DFT results

Crystal & Space group & Method & Remark & Result & experimental value \\
\hline
KAgBi2O4 & C2/m & HSE06 & - & atomic volume 20.6 Å3/atom & - \\
Mn$_{3}$SbO$_{6}$ & P1, no. 1 & r²SCAN+rVV10 & the magnetic order is undecided & magnetic moment per atom 0.00 μ_B/atom & - \\
CeIrAl4 & Cmcm & r2SCAN & - & magnetic moment per atom 0.14 μ_B/atom & - \\
Hf$_{2}$TaB$_{6}$ & P6$_{3}$/mmc, no. 194 & r2SCAN & - & bulk modulus K 276 GPa & - \\
MgMoO$_{4}$·H$_{2}$O & P$\bar{1}$, no. 2 & r2SCAN & - & oxidative decomposition voltage relative to magnesium metal 3.39 V; reductive stability limit versus magnesium metal 1.81 V; gravimetric capacity from magnesium released in the initial oxidation step 265 mAh/g; Mg capacity of the first reduction step 133 mAh/g; electrochemical window width versus magnesium 1.58 V & - \\
Na5Mo3S8 & R3m & r2SCAN & - & calculated minimum direct energy gap 0.10 eV & - \\
Ta$_{2}$Fe & Fddd, no. 70 & PBE & - & atomic volume 15.8 Å3/atom & - \\
LaZn$_{2}$ & P6/mmm, no. 191 & r2SCAN & - & ρ 6.53 g/cc; crystal binding energy relative to isolated atoms 2.66 eV/atom; DOS(E$_{F}$) 0.92 per eV per atom & - \\
Sr-åkermanite (Sr$_{2}$MgSi$_{2}$O$_{7}$) & - & r2SCAN & - & formation energy -3.25 eV/atom & formation enthalpy = -921.74 kcal/mol (298 K) \\
ScF$_{3}$ & Cmmm, no. 65 & r²SCAN+rVV10 & - & bulk modulus K 24 GPa & ScF3 (Pm-3m): bulk modulus = 60 GPa (powder, high-pressure diffraction in silicone oil) \\
K$_{3}$Na$_{2}$Mn$_{2}$I$_{9}$ & R3, no. 146 & r2SCAN & - & ρ 2.98 g/cc; E$_{compound}$ − E$_{competing}$ phases 85 meV per atom; crystal binding energy relative to isolated atoms 2.64 eV/atom & - \\
YNbO4 & P2/c & PBEsol, Reuss's bound at 300 K & - & PBEsol Reuss bulk modulus K$_{R}$ at room temperature 150.5 GPa & - \\
Ca2YN2 & Pmmn & r2SCAN & - & ρ 3.29 g/cc; E$_{compound}$ − E$_{competing}$ phases 45 meV per atom; crystal binding energy relative to isolated atoms 4.85 eV/atom; DOS(E$_{F}$) 0.22 per eV per atom & - \\
Mg$_{3}$NiS$_{4}$ & Pm$\bar{3}$m, no. 221 & r²SCANh & - & calculated band gap 2.06 eV & - \\
LuTh$_{2}$Te$_{7}$ & P2$_{1}$/m, no. 11 & r²SCAN+rVV10 & - & atomic volume 32.4 Å3/atom & - \\
Rb2ReI2Cl4 & I4/m & r²SCAN with spin-orbit coupling, self-consistent & - & magnetic anisotropy constant K (r²SCAN, self-consistent) -1.07 MJ/m³; E$_{MCA}$ per magnetic atom (self-consistent r2SCAN+SOC) -1.909 meV & - \\